First-principles data

| Formula | Space group | Case | Method | Remark | Result | measured |
|---|---|---|---|---|---|---|
| V2Ru | P-3m1, trigonal | - | optB88-vdW | - | average DOS within approximately ±0.2 eV of the Fermi level 0.607 states/eV per atom | - |
| TaPtCu | P-6m2 | - | EAM (force field) | - | atomic volume 15 Å^3/atom | - |
| CaInGe | P3m1 | - | PBEsol | doubtful: differences from other cells or methods may come from unequal k-meshes, smearings or other settings | ρ_ph(300 K) in the ab plane 60.88 μΩ·cm; c-axis resistivity due to electron-phonon scattering at room temperature 50.54 μΩ·cm; electron-phonon coupling strength λ 0.816; electron mean free path at room temperature 4.221 nm | - |
| hexagonal chromium disilicide | - | -1% biaxial strain in the (0001) plane | HSE06 | - | a-axis length 4.307 Å; cell length c 6.313 Å; ρ 5.314 g/cc; average nearest-neighbor distance 2.443 Å; shortest Si–X distance (X in the first shell) 2.442 Å; maximum first-shell Si–neighbour separation r_max 2.491 Å | unstrained CrSi2 (C40, P6222): a = 4.42, c = 6.35 Å; unstrained CrSi2 (P6222): density 4.99 g/cm³ (298 K, X-ray density) |
| Ca5As5P3 | Cm, monoclinic | - | PBEsol | - | isotropic aggregate V_P 5.159 km s⁻¹; polycrystalline shear wave velocity 3.089 km s⁻¹; Θ_D (elastic) 355.5 K | - |
| ZrAgGa2 | P4/mmm, tetragonal | at 3 GPa | HSE06 | - | average DOS within approximately ±0.2 eV of the Fermi level 0.270 states/eV per atom; average electron speed at the Fermi level 7.984 10⁵ m/s | - |
| Ir5Si | Cmmm | on the lattice of Co5Si | MS-B86bl | - | average DOS within approximately ±0.2 eV of the Fermi level 0.509 states/eV per atom | - |
| Nb4VN5 | Amm2 | - | PBEsol | - | bulk modulus B 336 GPa | - |
| IrCo2GeSi2 | P4mm, tetragonal | - | HISS | - | calculated energy gap 0.0 eV | - |
| Cu3Se2 | R32 | - | BLYP | - | average DOS within approximately ±0.2 eV of the Fermi level 0.875 states/eV per atom | - |
| ordered Ta0.5Nb1.5Se | P4mm, tetragonal | -3% biaxial strain in the (001) plane | vdW-DF-cx | - | average DOS within approximately ±0.2 eV of the Fermi level 0.770 states/eV per atom; energy relative to the unstrained structure 35.06 meV per atom; mean biaxial stress (tension positive) -9.516 GPa | - |
| corundum-type V2O3 | R-3c | - | PET-OMat-S (machine-learned potential) | - | atomic volume 11 Å^3/atom | volume 9.88 Å³/atom (diffraction) |
| YSc2InN4 | P4/mmm | -1% biaxial strain in the (001) plane | HSE06 | - | calculated minimum vertical band gap 1.532 eV | - |
| SrLaCu4Si4 | Cmmm, orthorhombic | - | WC | - | average DOS within approximately ±0.4 eV of the Fermi level 0.323 states/eV per atom | - |
| RuPt2Al4 | R-3m, rhombohedral | -1% uniaxial strain along [0001] | r²SCAN+SOC | - | average DOS within approximately ±0.2 eV of the Fermi level 0.264 states/eV per atom | - |
| TaNbAgNi | P4mm, tetragonal | - | r2SCAN | - | E_form 0.1 eV atom⁻¹ | - |
| trigonal lithium niobate | - | -0.5% biaxial strain in the (11-20) plane | PET-OMat-S (machine-learned potential) | without LO-TO splitting | highest phonon wavenumber at q = 0 (without LO–TO splitting) 854 cm-1 | unstrained LiNbO3 (R-3): highest zone-centre phonon 738 cm⁻¹ (powder, Raman scattering) |
| CrB2 | R-3m | - | BEEF-vdW | - | atomic volume 8 Å^3/atom | CrB2 (P6/mmm): volume 7.82 Å³/atom (diffraction) |
| Pb2AuI7 | P-1, triclinic | - | MACE-MPA-0+D3(BJ) (machine-learned potential) | - | E_form -0.7 eV atom⁻¹ | - |
| Rb2YSbTe4 | P2/m | on the lattice of K2YSbTe4 | GW (G₀W₀@r²SCAN) | - | calculated minimum vertical band gap 2.036 eV | - |
| Ge2Si | P3m1, trigonal | -1.5% biaxial strain in the (0001) plane | QSGW | - | calculated energy gap 0.9 eV | - |
| LaPbO2Br | I4mm | -1% biaxial strain in the (001) plane | PBEsol | - | min. optical phonon freq. at Γ (imag. as negative) 68.94 cm-1; average ε_∞ 5.155; mean long-wavelength refractive index 2.270; optical birefringence (extraordinary minus ordinary) -0.078 | - |
| ordered CaCd0.5Zn0.5Se2 | R3m, rhombohedral | - | HSE06 | - | calculated energy gap 2.1 eV | - |
| ordered Mg0.75Zn0.25S0.5Se0.5 | R3m, rhombohedral | - | GW (G₀W₀@HSE06) | - | calculated energy gap 4.1 eV | - |